Computed values

| Compound | Space group | Case | Method | Volume [Å³ per atom] | experiment |
|---|---|---|---|---|---|
| ε-Ag3Sn | Pmmn | - | PET-OMAD-S (machine-learned potential) | 18 | volume = 18.49 Å³/atom (diffraction) |
| Cu2NiZrO4 | No. 10 | - | DFT-PBEsol | 12 | - |
| Ga2O3 | No. 148 | 3 GPa | rMS-RPBEl | 10 | Ga2O3 (C2/m) at ambient pressure: volume = 10.44 Å³/atom (273 K, diffraction) |
| BaSrPtGa | No. 160 | 2 GPa | DFT-PBEsol | 32 | - |